Calculated properties

rigid-ion Morse (force field) run on SnTi2O6 (C2) (remark: doubtful) finished: average volume per atom = 21 Å3/atom
PET-OMAD-S (machine-learned potential) run on GeSc2Se2Te2, atomically thin sheet (remark: doubtful: it includes the strain energy of another functional's geometry) finished: E_form = -1.0 eV per atom
PBEsol run on Hf2N2O (C2/c), -2% biaxial strain in the (001) plane finished: strain energy = 15.41 meV atom⁻¹, avg. in-plane stress (+ = tension) = -10.08 GPa
PBEsol run on C2Si5 (R3m) finished: ρ = 2.676 g/cm3, mean distance to the closest neighbouring atom = 2.009 Å, length of lattice vector a = 3.395 Å, cell parameter along the c axis = 61.32 Å, average distance from the C site to its 4 nearest neighbors = 1.989 Å
PBE0@PBE run on ordered W0.5Mo0.5S2 (P-6m2), +1.5% biaxial strain in the (0001) plane, other dimensions held finished: calculated VBM–CBM gap = 1.9 eV [observed: unstrained W0.5Mo0.5S2 (alloy, P63/mmc): band gap 1.4 eV (photoluminescence at ambient conditions)]
PBEsol run on TaNi3GeSi3 (Pm) finished: E_form = -0.4 eV per atom
PBE+D3 run on cubic Si3N4 (remark: doubtful: it includes the strain energy of another functional's geometry) finished: E_form = -1.1 eV per atom [observed: formation enthalpy -776 kJ/mol (powder, oxide melt drop solution calorimetry)]
PBE run on ordered CdS0.5Se0.5 (P-4m2), -2% uniaxial strain along [100] finished: calculated VBM–CBM gap = 0.6 eV
PBE run on BaSnF6 (R-3), +1.5% biaxial strain in the (0001) plane (remark: doubtful: the cell may not be fully relaxed) finished: calculated VBM–CBM gap = 5.0 eV
PBEsol run on cuprite Cu2O, +2.4% biaxial strain in the (001) plane (remark: without LO-TO splitting) finished: highest phonon wavenumber at q = 0 (without LO–TO splitting) = 661 cm-1 [observed: unstrained Cu2O (cuprite, Pn-3m): highest zone-centre phonon 605 cm⁻¹ (single crystal, infrared reflectance with Kramers-Kronig transformation)]
PBEsol run on Bi4AsO4I (C2/m) finished: E_form = -0.9 eV per atom
MACE-MPA-0 (machine-learned potential) run on B2 NiAl (Pm-3m), at 3 GPa finished: average volume per atom = 12 Å3/atom [observed: NiAl (Pm-3m) at ambient pressure: volume 11.96 Å³/atom (diffraction)]
SevenNet-0 (machine-learned potential) run on ordered SrHf0.5Ti0.5O3 (P4/m) finished: elastic stiffness coefficient c44 = 94.16 GPa, isotropic Poisson ratio (VRH) = 0.251, polycrystalline longitudinal sound velocity = 6.801 km s⁻¹, speed of sound (shear waves, polycrystal) = 3.921 km s⁻¹, Θ_D (elastic) = 549.3 K
SevenNet-l3i5+D3(BJ) (machine-learned potential) run on ScAlO3 (R3), R3 order with 71% unlike pairs finished: Hill-averaged shear modulus G_H = 95.35 GPa, modulus of elasticity (Hill average) = 246.8 GPa, maximum zone-centre phonon frequency ω_max of the modelled cell = 735.3 cm-1, relative energy E_rel (reference: R3c ordering) = 41.50 meV atom⁻¹ [observed: ScAlO3 (perovskite, Pnma): shear modulus 140 GPa (isotropic aggregate)]
PBEsol run on TiNbRu4IrAl3 (Amm2), -0.75% biaxial strain in the (100) plane finished: average volume per atom = 14 Å3/atom
LDA run on GeAs2S2Te2 (R3m) finished: calculated VBM–CBM gap = 0.0 eV
PET-OMAD-S (machine-learned potential) run on MgW2 (Fd-3m) finished: average volume per atom = 18 Å3/atom
MS2 run on Mn2NCl (P3m1), on the lattice of Co2NCl finished: mean density of states in a window of roughly ±0.2 eV centred on E_F = 0.277 states/eV per atom, average Fermi velocity = 2.379 10⁵ m/s, spin polarisation in the vicinity of the Fermi level = -15.53 %, highest spin magnetic moment among all atomic sites = 3.276 μB
MACE-MPA-0 (machine-learned potential) run on Sr2TaTiO6 (Fm-3m) finished: average volume per atom = 13 Å3/atom
PET-OMat-S+D3(BJ) (machine-learned potential) run on BiTeCl (P6_3mc), +3% biaxial strain in the (0001) plane finished: average volume per atom = 33 Å3/atom
PET-MAD-S 1.6 (machine-learned potential) run on ordered In0.2Ga0.2Al0.6As (R3m), +1.5% biaxial strain in the (0001) plane finished: strain energy = 4.554 meV atom⁻¹, avg. in-plane stress (+ = tension) = 2.011 GPa
PBE run on GeO2 (C222_1), +2% biaxial strain in the (001) plane, other dimensions held finished: conduction-band effective mass = 0.71 m_e
PBEsol+U run on YNbO4 (Cmmm) finished: calculated direct gap E_g,dir = 2.354 eV [observed: YNbO4 (C2/c): optical gap 4.1 eV (absorbance spectrum)]
LDA (VWN) run on MnFe (P4/mmm), on the lattice of MnGa finished: mean density of states in a window of roughly ±0.2 eV centred on E_F = 2.300 states/eV per atom, average Fermi velocity = 2.057 10⁵ m/s, spin polarisation in the vicinity of the Fermi level = 7.74 %, highest spin magnetic moment among all atomic sites = 2.098 μB